Computed values

We ran HSEsol on orthorhombic GdPt in Pnma, #62 and found that its a is 7.039 Å, its b is 4.520 Å and its unit-cell parameter c is 5.546 Å. In experiments on it, a = 7.164, b = 4.458, c = 5.574 Å (diffraction, on the paper's own axes).

When LiYF4 in I41/a is calculated with DFT-PBE, the a is 5.231 Å. Measurements on it find a = 5.17, c = 10.74 Å (single crystal).

When beta-AgI in P63mc is calculated with PBE+D3, the a is 4.591 Å and the unit-cell parameter c is 7.531 Å. In the lab, it shows a = 4.589, c = 7.509 Å (hexagonal).

When cubic CuF in F-43m, #216 is calculated with DFT-r2SCAN, the a is 4.780 Å.

When α-CdSO4 is calculated with PBE0, the a is 6.516 Å, the b is 4.802 Å and the unit-cell parameter c is 4.830 Å. Experimentally, it has a = 6.558, b = 4.698, c = 4.719 Å (diffraction, on the paper's own axes).

We ran DFT-r2SCAN on PdSe in P42/mbc and found that its a is 11.688 Å and its unit-cell parameter c is 7.057 Å. In the lab, it shows a = 11.565, c = 6.998 Å (153 K, diffraction).

We ran DFT-r2SCAN on cubic Tl2O3 and found that its a is 10.612 Å. When Tl2O3 (Ia-3) is measured, a = 10.543 Å (avicennite, diffraction).

When hexagonal CeNi2Al3 in P6/mmm, #191 is calculated with B3LYP, the a is 5.407 Å and the unit-cell parameter c is 4.034 Å. Measurements on it find a = 5.28, c = 4.04 Å (CaCu5 type superstructure).

When La2ZrS5 in Pnma is calculated with DFT-r2SCAN, the a is 11.599 Å, the b is 8.224 Å and the unit-cell parameter c is 7.445 Å. Experimentally, it has a = 11.478, b = 8.201, c = 7.38 Å (100 K, diffraction, on the paper's own axes).

When monoclinic Na2Ti6O13 in C2/m, #12 is calculated with BEEF-vdW, the a is 15.297 Å, the b is 3.749 Å, the unit-cell parameter c is 9.329 Å and the lattice angle β is 99.33 degrees.

When rutile TiO2 in P42/mnm is calculated with r²SCAN+D3, the a is 4.582 Å and the unit-cell parameter c is 2.949 Å. Experimentally, it has a = 4.584, c = 2.953 Å (rutile).

When monoclinic Na2In2SiS6 in Cc, #9 is calculated with optB88-vdW, the a is 12.124 Å, the b is 7.769 Å, the unit-cell parameter c is 12.327 Å and the lattice angle β is 108.72 degrees.

We ran DFT-PBEsol on monoclinic AlVTe2O8 in P21/c, #14 and found that its a is 7.834 Å, its unit-cell parameter c is 17.513 Å and its lattice angle β is 113.01 degrees. In the lab, AlVTe2O8 (P21/c) shows a = 7.935 Å (298 K, X-ray diffraction, on the paper's own axes).

When half-Heusler GdPdBi is calculated with DFT-r2SCAN, the a is 6.729 Å. In experiments on GdPdBi (F-43m), a = 6.68 Å (single crystal, XRD on crystal facets).

When cubic TiFe in Pm-3m, #221 is calculated with optB86b-vdW, the a is 2.930 Å. Measurements on it find a = 2.976 Å (bcc).

We ran r²SCAN+D4 on orthorhombic V2C in Pbcn, #60 and found that its a is 4.501 Å, its b is 5.725 Å and its unit-cell parameter c is 4.992 Å. Measurements on V2C (Pbcn) find a = 4.57, b = 5.742, c = 5.026 Å (diffraction, on the paper's own axes).

When SrAuSi3 in I4mm is calculated with r²SCAN+rVV10, the a is 4.406 Å and the unit-cell parameter c is 9.901 Å. In the lab, it shows a = 4.409, c = 9.947 Å.

We ran HSE06+D3 on CdSb-type ZnAs and found that its a is 5.574 Å, its b is 7.188 Å and its unit-cell parameter c is 7.461 Å. Measurements on ZnAs (Pbca) find a = 5.677, b = 7.28, c = 7.559 Å (X-ray diffraction, on the paper's own axes).

When Nd2Te3 in Pnma is calculated with HSE06+D3, the a is 12.119 Å, the b is 4.339 Å and the unit-cell parameter c is 11.701 Å. In the lab, Nd2Te3 (Pnma) shows a = 12.186, b = 4.387, c = 11.869 Å (153 K, diffraction, on the paper's own axes).

We ran vdW-DF3-opt2 on monoclinic Li2ZrO3 in C2/c and found that its a is 5.344 Å, its b is 9.047 Å, its unit-cell parameter c is 5.381 Å and its lattice angle β is 111.57 degrees. Experimentally, it has a = 5.422, b = 9.022, c = 5.419 Å (neutron powder diffraction, on the paper's own axes).

We ran r²SCAN+D4 on orthorhombic Pb3Bi2S6 in Cmcm, #63 and found that its a is 4.097 Å, its b is 13.454 Å and its unit-cell parameter c is 20.753 Å. As measured, it has a = 4.09, b = 13.58, c = 20.51 Å (diffraction, on the paper's own axes).

When alpha-SnSe is calculated with HSE06+D3, the a is 11.242 Å, the b is 4.092 Å and the unit-cell parameter c is 4.384 Å. Experiment gives it a = 11.518, b = 4.162, c = 4.444 Å (orthorhombic Pnma layered, 295 K, Pnma setting, X-ray diffraction, on the paper's own axes).

We ran DFT-PBEsol on monoclinic TaPt3 in P21/m, #11 and found that its a is 4.870 Å, its b is 5.536 Å and its lattice angle β is 100.63 degrees.

We ran DFT-r2SCAN on L12 TaRh3 and found that its a is 3.864 Å. Experimentally, it has a = 3.86 Å.

We ran DFT-PBEsol on tetragonal RhSn2 in I4/mcm, #140 and found that its a is 6.406 Å and its unit-cell parameter c is 5.663 Å. In the lab, RhSn2 (I4/mcm) shows a = 6.411, c = 5.654 Å (CuAl2 type).

We ran PBE0 on B2 PdAl and found that its a is 3.052 Å. Experimentally, it has a = 3.036 Å (CsCl type, high-temperature form).

When monoclinic CoPS3 in C2/m, #12 is calculated with r²SCAN+D3 (remark: D3 may have made this false), the a is 5.861 Å, the b is 10.194 Å, the unit-cell parameter c is 6.589 Å and the lattice angle β is 107.49 degrees. When it is measured, a = 5.844, b = 10.127, c = 6.562 Å (monoclinic C2/m, diffraction, on the paper's own axes).

When Na2B8O13 in P21/c is calculated with vdW-DF2, the a is 8.487 Å, the b is 17.998 Å, the unit-cell parameter c is 6.592 Å and the lattice angle β is 96.31 degrees.

We ran DFT-r2SCAN on rhombohedral In(OH)3 in R-3, #148 and found that its a is 11.317 Å and its unit-cell parameter c is 6.858 Å.

We ran DFT-HSE06 on orthorhombic LiGaO2 in Pna21, #33 and found that its a is 5.416 Å, its b is 6.370 Å and its unit-cell parameter c is 5.022 Å. In experiments on it, a = 5.395, b = 6.367, c = 5.005 Å (diffraction, on the paper's own axes).

We ran RPBE on BaFe12O19 in P63/mmc and found that its a is 5.948 Å and its unit-cell parameter c is 23.620 Å. In experiments on it, a = 5.89, c = 23.215 Å (magnetoplumbite, powder, 298 K, XRD Rietveld).

When ε-Cu3Sn in Cmcm, #63 is calculated with OFR2, the a is 5.449 Å, the b is 47.722 Å and the unit-cell parameter c is 4.256 Å. Experimentally, it has a = 5.52, b = 47.79, c = 4.333 Å (293 K, diffraction, on the paper's own axes).